Computed values

Crystal; Symmetry; Case; experimental value; Method; Remark; Result
rhombohedral SbBN2; No. 160; -0.8% (0001) biaxial strain; -; GGA-PBEsol; -; "electronic density of states near the Fermi level (within about 0.2 eV) 0.224 states/eV per atom; average band velocity magnitude at EF 5.047 10⁵ m/s; elastic strain energy 2.203 meV atom⁻¹; average in-plane normal stress (+ tensile, − compressive) -4.283 GPa"
trigonal Ru3Ir2Co; No. 164; -0.75% axial strain in the [0001] direction; -; r²SCAN; -; "electronic density of states near the Fermi level (within about 0.2 eV) 0.976 states/eV per atom; spin polarization near the Fermi level -6.98 %; maximum local spin moment 1.879 μ_B"
tetragonal EuSrTi2O6; No. 121; -; -; GGA-PBEsol; doubtful; "electronic density of states near the Fermi level (within about 0.2 eV) 0.584 states/eV per atom; spin polarization near the Fermi level 68.37 %"
orthorhombic Ta2Si3C2Ge3; No. 44; -; -; GGA-PBE; -; electronic density of states near the Fermi level (within about 0.2 eV) 0.395 states/eV per atom
TaVS5; Pm; -; -; GGA-PBE; -; "electronic density of states near the Fermi level (within about 0.2 eV) 0.621 states/eV per atom; spin polarization near the Fermi level 27.90 %; maximum local spin moment 0.341 μ_B"
hexagonal NbWSe4; No. 187; +3.6% (0001) biaxial strain; -; PBE+D3(BJ); -; "electronic density of states near the Fermi level (within about 0.2 eV) 0.491 states/eV per atom; elastic strain energy 32.27 meV atom⁻¹; average in-plane normal stress (+ tensile, − compressive) 6.764 GPa"
orthorhombic ordered TaSi0.5Ge0.5; No. 47; pressurized to 6 GPa; -; PBE+SOC; -; "electronic density of states near the Fermi level (within about 0.2 eV) 0.426 states/eV per atom; average band velocity magnitude at EF 7.619 10⁵ m/s"
Rh; Fm-3m; at 7.5 GPa; -; r²SCAN; -; "electronic density of states near the Fermi level (within about 0.2 eV) 1.224 states/eV per atom; average band velocity magnitude at EF 6.474 10⁵ m/s"
monoclinic Mo3Mn3IrPt; No. 6; -; -; vdW-DF-C09; -; electronic density of states near the Fermi level (within about 0.2 eV) 1.160 states/eV per atom
cubic LuYCo4; No. 216; ferromagnetic; -; GGA-PBE; -; "electronic density of states near the Fermi level (within about 0.2 eV) 1.107 states/eV per atom; spin polarization near the Fermi level -66.21 %; maximum local spin moment 1.118 μ_B"
TiPdSi2; P21/m; -1.2% biaxial strain in the (100) plane; -; PBEsol+SOC; -; electronic density of states near the Fermi level (within about 0.2 eV) 0.330 states/eV per atom
cubic CoCu2; No. 225; -; -; r²SCAN; -; "electronic density of states near the Fermi level (within about 0.2 eV) 0.382 states/eV per atom; average band velocity magnitude at EF 7.300 10⁵ m/s; spin polarization near the Fermi level -28.45 %; maximum local spin moment 1.948 μ_B"
rhombohedral PtCu4Al2; No. 160; +1.6% axial strain in the [0001] direction; -; DFT-LDA; -; electronic density of states near the Fermi level (within about 0.2 eV) 0.336 states/eV per atom
MnP-type PdSi; Pnma; +2.4% biaxial strain in the (010) plane, other dimensions held; -; GGA-PBEsol; -; "electronic density of states near the Fermi level (within about 0.2 eV) 0.269 states/eV per atom; elastic strain energy 17.69 meV atom⁻¹; average in-plane normal stress (+ tensile, − compressive) 7.808 GPa"
ScInSe2Te; -; atomically thin sheet, in the unit cell of ScAsSe2Te; -; DFT-LDA; -; electronic density of states near the Fermi level (within about 0.2 eV) 0.249 states/eV per atom
Al3Cu; Pm-3m; -; -; WC+SOC; doubtful; "electronic density of states near the Fermi level (within about 0.2 eV) 0.358 states/eV per atom; average band velocity magnitude at EF 12.14 10⁵ m/s"
cubic La2FeTiS6; No. 225; pressurized to 1.5 GPa; -; GGA-PBE; doubtful; electronic density of states near the Fermi level (within about 0.2 eV) 0.217 states/eV per atom
cubic cobalt; No. 225; -; Co (cubic close-packed (fcc), nanocrystalline, Fm-3m): ordered moment = 1.8 μB (film, 21.6 nm, for Co, 300 K, SQUID magnetometry); r²SCAN; -; "electronic density of states near the Fermi level (within about 0.2 eV) 0.649 states/eV per atom; average band velocity magnitude at EF 5.553 10⁵ m/s; spin polarization near the Fermi level -61.62 %; maximum local spin moment 1.974 μ_B"
hexagonal tin(II) selenide; No. 194; -; "SnSe (Pnma): Young's modulus = 26.4 GPa (ultrasonic pulse echo); SnSe (α, Pnma): shear modulus = 16 GPa, Poisson's ratio = 0.22"; rev-vdW-DF2; -; "electronic density of states near the Fermi level (within about 0.2 eV) 0.174 states/eV per atom; average band velocity magnitude at EF 6.051 10⁵ m/s; polycrystalline shear modulus in the Voigt-Reuss-Hill approximation 21.04 GPa; Hill Young's modulus EH 54.80 GPa; relative total energy (Pnma phase taken as zero) 64.85 meV atom⁻¹; VRH Poisson's ratio 0.302"
rhombohedral In2CoNiBi2; No. 160; +0.75% axial strain in the [0001] direction; -; GGA-PBE; -; electronic density of states near the Fermi level (within about 0.2 eV) 0.785 states/eV per atom
orthorhombic AlBNP; No. 25; -; -; PBE+D3(BJ); -; electronic density of states near the Fermi level (within about 0.2 eV) 0.145 states/eV per atom
hexagonal La2Cu2I; No. 187; in the unit cell of La2Ni2I; -; GGA-PBE; -; electronic density of states near the Fermi level (within about 0.2 eV) 0.739 states/eV per atom
hcp yttrium; -; -; -; r²SCAN; -; "electronic density of states near the Fermi level (within about 0.2 eV) 1.809 states/eV per atom; average band velocity magnitude at EF 2.853 10⁵ m/s"
monoclinic Pd3NiGe2Si2; No. 6; +2% (001) biaxial strain; -; TPSS; -; "electronic density of states near the Fermi level (within about 0.2 eV) 0.259 states/eV per atom; elastic strain energy 7.248 meV atom⁻¹; average in-plane normal stress (+ tensile, − compressive) 3.863 GPa"
orthorhombic TiVGe4; No. 22; +2% axial strain in the [010] direction; -; r²SCAN; -; "electronic density of states near the Fermi level (within about 0.2 eV) 0.440 states/eV per atom; elastic strain energy 4.252 meV atom⁻¹; applied uniaxial stress (σ > 0 for tension) 4.133 GPa"
orthorhombic NiAuSn8; No. 21; +1.2% (100) biaxial strain; -; GGA-PBE; -; electronic density of states near the Fermi level (within about 0.2 eV) 0.398 states/eV per atom
monoclinic V2PtNiSi4; No. 6; -; -; GGA-PBE; -; electronic density of states near the Fermi level (within about 0.2 eV) 0.389 states/eV per atom
orthorhombic ordered W0.5Mo0.5; No. 65; -1% (001) biaxial strain; -; GGA-PBE; doubtful: the k-mesh, or the interpolation on it, may be too coarse; electronic density of states near the Fermi level (within about 0.2 eV) 0.573 states/eV per atom
WC-type vanadium monocarbide; -; +1% (0001) biaxial strain; -; DFT-LDA; -; "electronic density of states near the Fermi level (within about 0.2 eV) 1.128 states/eV per atom; average band velocity magnitude at EF 2.463 10⁵ m/s; maximum local spin moment 0.000 μ_B; elastic strain energy 3.042 meV atom⁻¹; average in-plane normal stress (+ tensile, − compressive) 5.654 GPa"
rhombohedral PdCoOSe; No. 160; -; -; GGA-PBEsol; -; "electronic density of states near the Fermi level (within about 0.2 eV) 0.717 states/eV per atom; average band velocity magnitude at EF 1.999 10⁵ m/s"
CaCoO3; Pm-3m; at 12 GPa; -; revPBE; -; "electronic density of states near the Fermi level (within about 0.2 eV) 0.633 states/eV per atom; spin polarization near the Fermi level -76.99 %; maximum local spin moment 1.727 μ_B"
A15 trimolybdenum silicide; -; (110) biaxial strain, ε∥ = -3%, ε⊥ = 0; -; SCAN; doubtful; electronic density of states near the Fermi level (within about 0.2 eV) 0.371 states/eV per atom